Simulation summary

bcc Nb, at 2 GPa | BLYP | volume 18.6 Å³ per atom [measured: Nb (Im-3m) at ambient pressure: volume 17.98 Å³/atom (diffraction)]